| formula | space group | case | method | remark | highest optical phonon frequency at Γ [1/cm] | experiment |
|---|---|---|---|---|---|---|
| Zr2Cd | I4/mmm, No. 139 | - | DFT (PBE) | without LO-TO splitting | 178 | - |
| wurtzite ZnSe | P63mc | - | PBE+U | without LO-TO splitting | 204 | ZnSe (zincblende, F-43m): highest zone-centre phonon 207 cm⁻¹ (Raman scattering) |
| Al2TeSe | R3m, No. 160 | - | DFT-LDA | without LO-TO splitting | 446 | - |
| Al2GaAs3 | I-4m2, No. 119 | - | DFT-LDA | without LO-TO splitting | 390 | - |
| P-gold(I) bromide | - | -4.5% [100] uniaxial strain | vdW-DF-cx | without LO-TO splitting | 240 | - |
| 1H-CaAlSi | - | +0.5% equibiaxial strain in (0001) | MACE-MPA-0 (machine-learned potential) | without LO-TO splitting | 423 | - |
| Zn2STe | R3m, No. 160 | -1.6% equibiaxial strain in (0001) | PBE+D3 | without LO-TO splitting | 303 | - |
| BaHg | Pm-3m, No. 221 | - | DFT (PBE) | without LO-TO splitting | 67 | - |
| SrCaAsCl | Pmmm, No. 47 | - | r2SCAN meta-GGA | without LO-TO splitting | 234 | - |
| SiGe | P3m1, No. 156 | +3.6% equibiaxial strain in (0001) | DFT (PBEsol) | without LO-TO splitting | 436 | Si0.5Ge0.5 (diamond-type random alloy, Fd-3m): highest zone-centre phonon 490 cm⁻¹ (film, 300 K, Raman scattering) |
| MgSn3O4 | Cm, No. 8 | +1.2% [001] uniaxial strain | PBE+D3(BJ) | without LO-TO splitting | 557 | - |
| Ga2TeS | R-3m | - | MACE-MPA-0 (machine-learned potential) | without LO-TO splitting | 153 | - |